Simulation summary

Q: What does DFT (r2SCAN) give for rhombohedral YOF (R-3m) (remark: without LO-TO splitting)?
A: The highest optical phonon frequency at Γ is 484 cm-1.

Q: What does PET-OMAD-S (machine-learned potential) give for the magnesium cadmium sulfide MgCd2S3 (No. 156)?
A: The V/N is 24.0 Å³ per atom.

Q: What does PBE+D2 give for sphalerite (zinc monosulfide) (-1% biaxial strain in the (001) plane)?
A: The calculated energy band gap is 2.23 eV.
Experiment gives unstrained ZnS (sphalerite, F-43m) a band gap of 3.54 eV (298 K).

Task: estimate the PET-MAD-S 1.6 (machine-learned potential) result for intermetallic BaMg2Bi2 (No. 164).
Answer: V/N 34.6 Å³ per atom
In experiments on it, the volume is 33.63 Å³/atom (diffraction).

Task: estimate the DFT (PBE) result for diamond (carbon) (+1.6% uniaxial strain along [001], other dimensions held).
Answer: electron effective mass m* 0.40 m₀
Measurements on unstrained C (diamond, Fd-3m) find an electron mass of 0.386 m_e (single crystal, conductivity, time-resolved cyclotron resonance).

Task: estimate the HSE06@PBE result for AlBN2 (No. 6) (+1.8% shear strain between [010] and [100]).
Answer: calculated smallest direct gap 4.465 eV

Task: estimate the DFT (PBEsol) result for Nb2Si (P-3m1).
Answer: C13 142.6 GPa, C33 255.3 GPa, C44 76.88 GPa, free-carrier plasma energy averaged over all directions 5.489 eV, ab-plane unscreened plasma frequency 5.756 eV and unscreened plasma frequency along c 4.912 eV

Q: What does DFT (PBEsol) give for rock-salt magnesium selenide (at 6 GPa)?
A: The arithmetic mean of the Voigt and Reuss shear moduli is 54.59 GPa, the Hill-averaged Young's modulus is 135.9 GPa, the C11 is 180.3 GPa, the C12 is 42.95 GPa and the C44 is 46.79 GPa.